With GGA-PBEsol, we obtain for CdSnS2 (P-4m2) a volume of 28.6 Å³ per atom.

When unstrained ZnTe (F-43m) is measured, the volume is 28.22 Å³/atom (diffraction). With DFT-LDA, we obtain for ZnTe (F-43m) (-0.5% biaxial strain in the (001) plane) a volume of 27.0 Å³ per atom.

As measured, unstrained KTaO3 (Pm-3m) has a volume of 12.69 Å³/atom (298 K, diffraction). With GGA-PBEsol, we obtain for cubic KTaO3 (+2.4% biaxial strain in the (001) plane) a volume of 13.2 Å³ per atom.

As measured, Li (Im-3m) has a volume of 21.63 Å³/atom (293 K, diffraction). With GGA-PBE, we obtain for Li (Im-3m) a volume of 20.3 Å³ per atom.

With SevenNet-0 (machine-learned potential), we obtain for ScTlSe2 (R-3m) a volume of 26.4 Å³ per atom.

Calculations on zinc-blende AlP (F-43m) (+1% biaxial strain in the (001) plane) with GGA-PBEsol yield a volume of 20.6 Å³ per atom.

Experiment gives unstrained C (Fd-3m) a volume of 5.67 Å³/atom (diffraction). With GGA-PBEsol, we obtain for cubic diamond (C) (+0.8% biaxial strain in the (001) plane) a volume of 5.7 Å³ per atom.

When Li3In2 (R-3m) is measured, the volume is 19.18 Å³/atom (diffraction). Calculations on Li3In2 (R-3m) with GGA-PBE yield a volume of 19.2 Å³ per atom.

With revPBE+D3(BJ), we obtain for InB2P2As (P3m1) a volume of 15.6 Å³ per atom.

With GGA-PBE, we obtain for TiAg3 (P4/mmm) a volume of 17.5 Å³ per atom.

Experimentally, unstrained CdS (F-43m) has a volume of 24.81 Å³/atom (diffraction). With Stillinger-Weber (force field), we obtain for zinc-blende CdS (F-43m) (+1.2% uniaxial strain along [111]) a volume of 25.0 Å³ per atom.

In experiments on unstrained TiCd (P4/nmm), the volume is 18.88 Å³/atom (diffraction). With r2SCAN meta-GGA, we obtain for TiCd (P4/nmm) (+2% biaxial strain in the (001) plane) a volume of 19.1 Å³ per atom.

As measured, ScP (Fm-3m) has a volume of 18.74 Å³/atom (diffraction). With GGA-PBEsol, we obtain for rock-salt ScP (Fm-3m) a volume of 18.1 Å³ per atom.

With PET-OMAD-S (machine-learned potential), we obtain for YTaS4 (P2/c) a volume of 21.1 Å³ per atom.

With rigid-ion Morse (force field), we obtain for MgZnO2 (P-6m2) (+2% biaxial strain in the (0001) plane) a volume of 11.3 Å³ per atom.

As measured, unstrained BaAu2 (P6/mmm) has a volume of 27.44 Å³/atom (diffraction). With MACE-MPA-0 (machine-learned potential), we obtain for BaAu2 (P6/mmm) (+1% biaxial strain in the (10-10) plane) a volume of 29.9 Å³ per atom.

In the lab, unstrained ZnAl2O4 (Fd-3m) shows a volume of 9.44 Å³/atom (diffraction). Calculations on ZnAl2O4 spinel (+0.8% uniaxial strain along [001]) with PBEsol+D3 yield a volume of 9.5 Å³ per atom.

Measurements on SrO (Fm-3m) at ambient pressure find a volume of 14.99 Å³/atom (diffraction). With rigid-ion Morse (force field), we obtain for rock-salt SrO (Fm-3m) (at 6 GPa) a volume of 15.9 Å³ per atom.

In experiments on unstrained NaNCO (R3m), the volume is 13.93 Å³/atom (diffraction). With MACE-MPA-0 (machine-learned potential), we obtain for NaNCO (R3m) (-1.2% biaxial strain in the (0001) plane) a volume of 14.7 Å³ per atom.

With vdW-DF-C09, we obtain for Al2NP (R3m) (-0.8% biaxial strain in the (0001) plane) a volume of 15.1 Å³ per atom.

With GGA-PBEsol, we obtain for ordered AlAs0.5P0.5 (P-4m2) (1 + 1 superlattice) a volume of 21.7 Å³ per atom.

As measured, MgY (Pm-3m) has a volume of 27.20 Å³/atom (diffraction). Calculations on CsCl-type MgY with r2SCAN meta-GGA yield a volume of 27.8 Å³ per atom.

In the lab, BN (F-43m) shows a volume of 5.91 Å³/atom (diffraction). With RPBE, we obtain for c-BN a volume of 6.0 Å³ per atom.

Calculations on D022 HfAl3 (I4/mmm) with PET-OMat-S (machine-learned potential) yield a volume of 17.3 Å³ per atom.